DFT results

[r2SCAN] V7NbAg7GdO8F32 (space group P1, No. 1) (remark: the magnetic order is undecided): maximum local moment m_max = 6.85 Bohr magnetons, magnetization = 0.13 T, magnitude of the spin polarisation P at the Fermi energy = 16 %, energy change from FM to the most stable non-FM ordering = -0.1 meV per magnetic atom
[r2SCAN+rVV10] AlLiC (space group R-3m, No. 166): E_f = -0.13 eV atom⁻¹
[r2SCAN] Ac2CuO4 (space group Pbcm): volume per atom = 15.2 Å3/atom
[r2SCANh] Ga14InSbO24 (space group P1, No. 1): E_f = -2.00 eV atom⁻¹
[r2SCAN+rVV10] AlSc22GdTe12S24 (space group Pm, No. 6): calculated density = 3.85 g/cm^3, energy above the lowest-energy combination of other phases = 42 meV per atom, cohesive energy = 5.30 eV atom⁻¹
[HSE06] alpha-Al2O3 (space group R-3c, No. 167): theoretical band gap E_g = 8.14 eV; vs experimental value: band gap = 9.6 eV (XPS valence edge plus core-level electron energy loss onset)
[r2SCAN+rVV10] NbSeF9 (space group R3, No. 146): magnetic moment per atom = 0.00 Bohr magnetons per atom
[PBEsol] Ti3CsO6 (space group C2/m, No. 12): volume per atom = 14.4 Å3/atom
[r2SCAN+rVV10] Cd3Bi2OF10 (space group Pm, No. 6): bulk modulus B = 95 GPa
[r2SCAN] Zn2Ag13(010) slab (space group P-1, No. 2): electron work function = 4.22 eV
[r2SCAN] CuRhMg2Sb2(110) slab (space group I-42d, No. 122) (remark: on (110), nearest to Rh): activation barrier E_a for dissociative adsorption of H2(g) calculated with the r2SCAN functional = 0.04 eV
[the study of doping limits (r2SCAN+rVV10, against HSE06's band edges)] Al5Zn4CsTe12 (space group P1, No. 1): E_F − E_V at the p-type doping limit = 0.60 eV, E_C − E_F at the n-type doping limit = 0.96 eV, minimum of the electron and hole doping limits = 0.60 eV
[r2SCAN] NiHf2S4 (space group C2/m): calculated density = 6.82 g/cm^3, energy above the lowest-energy combination of other phases = 8 meV per atom, cohesive energy = 5.71 eV atom⁻¹
[the study of a defect in HSE06 (with r2SCAN's lattice and size correction)] AlInHgTe4 (space group I-4, No. 82), interstitial H: donor ionisation energy E_C − E_D calculated with HSE06 = 0.50 eV, E_A − E_VBM of the defect (HSE06) = 1.26 eV, distance of the deepest charge transition level from the closer band edge, calculated with HSE06 = 0.50 eV, HSE06 defect formation energy of interstitial hydrogen in the +1 charge state (Fermi level at the VBM, H2 gas reservoir) = 0.58 eV
[r2SCAN] HfMnN (space group P2_1/m, No. 11): calculated density = 10.92 g/cm^3, energy above the lowest-energy combination of other phases = 66 meV per atom, cohesive energy = 6.05 eV atom⁻¹, density of states at the Fermi level = 0.34 per eV per atom
[r2SCAN] La2OCl4 (space group P21/m): E_f = -3.04 eV atom⁻¹
[r2SCAN+rVV10] OsC3O3Cl2 (space group P3_1, No. 144): E_ST (hole) = 0.12 eV, hole polaron level depth (ε_pol − E_VBM) = 0.40 eV
[r2SCAN] NaAgSi2O3Se2 (space group P2): E_f = -1.80 eV atom⁻¹
[OFR2] Al2Fe4TaTi (space group P4/mmm, No. 123): calculated density = 8.47 g/cm^3
[r2SCAN] Pb2Nb4Ta19 (space group I4/m, No. 87): elongation ratio of the Wulff shape = 1.03, equilibrium morphology flatness = 1, largest {hkl} Wulff area fraction = 27 %, surface energy weighted by Wulff facet area fractions = 2.32 J m-2, formation energy of a 5-nanometer particle = 0.372 eV atom⁻¹, Wulff crystal sphericity = 0.97
[r2SCAN] GaPtSi(01-18) slab (space group R-3m, No. 166): electron work function = 4.68 eV
[r2SCAN] CaPtAl (space group Pnma), (102) surface: surface energy per unit area = 1.06 J m-2
[r2SCAN] TaVB2 (space group Pmc21): E_f = -0.86 eV atom⁻¹
[r2SCAN+U] Mo2La2O9 (space group P-1, No. 2): ΔG_O* − ΔG_OH* = 2.45 eV, ΔG_OH* = 2.12 eV, absolute deviation of ΔG_O − ΔG_OH from 1.6 eV = 0.85 eV
[r2SCAN] Pt2Nd2Ca (space group R-3, No. 148): calculated density = 9.19 g/cm^3, energy above the lowest-energy combination of other phases = 3 meV per atom, density of states at the Fermi level = 0.69 per eV per atom
[LDA] Ni3In2Sb (space group Immm): volume per atom = 16.1 Å3/atom
[r2SCAN] In3GeO6 (space group Cmc2_1, No. 36): volume per atom = 12.9 Å3/atom
[r2SCAN+U, scaled to measurement] GaZnMgBr7 (space group Cc, No. 9): Mn²⁺ luminescence energy from r2SCAN+U = 1.95 eV
[r2SCAN] IrMnTe (space group F-43m, No. 216): bulk modulus B = 129 GPa
[r2SCAN] Al2ZnSiN4 (space group Pmn2_1, No. 31): volume per atom = 10.3 Å3/atom
[r2SCAN] cubic inverse perovskite Ca3SiO: magnetic moment per atom = 0.00 Bohr magnetons per atom
[r2SCAN] L12 Rh3Zr(221) slab: surface energy per unit area = 2.43 J m-2